Calculations on cubic PdAg7 (Fm-3m, cubic) with r2SCAN yield a formation energy of -0.04 eV/atom. With rev-vdW-DF2, we obtain for SbO2(NO3) (P21/c) a net magnetic moment of 0.00 μB/atom. With r2SCAN, we obtain for SrAl2O4 (Pnma) a volume of 10.1 Å³/atom. In experiments on SrAl2O4 (P21), the volume is 13.71 Å³/atom (diffraction). With r2SCAN+rVV10, we obtain for rhombohedral SrCaN(01-18) (R-3m, rhombohedral) a work function of 2.46 eV. Calculations on orthorhombic NiPbBi2(0 0 1) (Pnma, orthorhombic) (spin-unpolarized) with r2SCAN yield a work function of 3.88 eV. Calculations on Mg2Ir (I4/mmm) with revTPSS yield a formation energy of -0.21 eV/atom. Calculations on tetragonal Cu16TcB15S32 (P-4, tetragonal) with r2SCANh yield a theoretical band gap of 1.61 eV. Calculations on cubic Tm8Ni3Pt21 (Fm-3m, cubic) with r2SCAN (remark: 4f moments left out; the magnetic order is undecided) yield a net magnetic moment of 0.07 μB/atom. Calculations on Sc3Ti2Ge3 (Pnma) with r2SCAN yield a bulk modulus of 97 GPa. With r2SCAN+rVV10, we obtain for rhombohedral InGa2O4F (R-3m, rhombohedral) a shear modulus of 74 GPa and a Young's modulus of 197 GPa. With r2SCAN+rVV10, we obtain for ThTe2 (P-3m1) a density of 6.74 g/cm³, an energy above competing phases of 79 meV/atom and a cohesive energy of 5.13 eV/atom. With HSE06, we obtain for triclinic CuSb31O48 (P1, triclinic) a theoretical band gap of 1.54 eV. With r2SCAN, we obtain for trigonal SrMg2N2 (P-3m1, trigonal) a density of 3.80 g/cm³ and a cohesive energy of 3.83 eV/atom. Calculations on a phosphorus dopant on a sulfur site in triclinic CdZnBe3S5 (P1, triclinic) with the study of a defect (r2SCAN+rVV10, against HSE06's band edges, with one trapped carrier's self-interaction removed) yield a defect's formation energy in mid-gap, under the growth that favours it of 0.66 eV. With r2SCAN, we obtain for trigonal Ni2CuGa(0001) (P-3m1, trigonal) (slab: large) an adsorption energy of C by r2SCAN of 4.52 eV, an adsorption energy of CH3 by r2SCAN of 0.52 eV and an adsorption energy of C less that of CH3 by r2SCAN of 4.00 eV. With r2SCAN+rVV10, we obtain for trigonal LiCaTeI (P-3m1, trigonal) an electrons' distance to the next band at their edge of 0.14 eV, a holes' least distance to the next band, among the states near their edge of 0.00 eV, a hole mass in the lightest direction of 0.81 mₑ, a hole mass in the heaviest direction of 26.77 mₑ, a distance from the holes' edge to the other spin's of 0.00 eV and a holes' distance to the next band at their edge of 0.00 eV. Calculations on Na3Zn4InF12 (Pmc21) with r2SCAN+rVV10 yield a shear modulus of 31 GPa and a Young's modulus of 82 GPa. With HSE06+TS (on r2SCAN+rVV10's structures), we obtain for α-Sb2Te3 (scheme: MBD-FI, parts: layers) an exfoliation energy in HSE06+TS of 17.0 meV/Å². Calculations on monoclinic Pb2Ti3O8 (C2/m, monoclinic) with r2SCAN yield a volume of 13.9 Å³/atom. With r2SCAN, we obtain for rhombohedral NaLa4As2Te3 (R-3m, rhombohedral) a formation energy of -1.78 eV/atom. With r2SCAN+rVV10, we obtain for rocksalt YbTe a shear modulus of 33 GPa and a Young's modulus of 79 GPa. With HSE06, we obtain for BaLaAlTiO6 (F-43m) a theoretical least direct gap of 4.52 eV, a theoretical band gap with spin-orbit coupling of 4.50 eV, a density of 6.34 g/cm³ and an energy above competing phases of 54 meV/atom. Calculations on Ti5WO13 (P2/m) with r2SCAN yield a formation energy of -3.06 eV/atom. With optB86b-vdW, we obtain for trigonal Ga3Si4S3 (P-3m1, trigonal) a net magnetic moment of 0.00 μB/atom.